Computed values

compound & space group & experiment & method & remark & result \\
\hline
PtMgSm & P$\bar{6}$2m, #189 & volume 21.82 Å³/atom (diffraction) & DFT-r2SCAN & - & volume 21.9 Å3/atom \\
tetragonal ErMo(CN)₈·4H₂O & No. 129 & - & DFT-HSE06 & 4f levels left out & computed minimum direct band gap 2.40 eV \\
Ga$_{3}$Ag$_{3}$Mg & R$\bar{3}$, #148 & - & DFT-r2SCAN & - & reflectivity (450 nm) 69 %; reflectivity (550 nm) 63 %; reflectivity (633 nm) 58 %; reflectivity (650 nm) 57 % \\
Bi$_{4}$Sc$_{3}$Ca$_{2}$ & P2$_{1}$/c, #14 & - & r²SCAN+rVV10 & - & bulk elastic modulus 55 GPa \\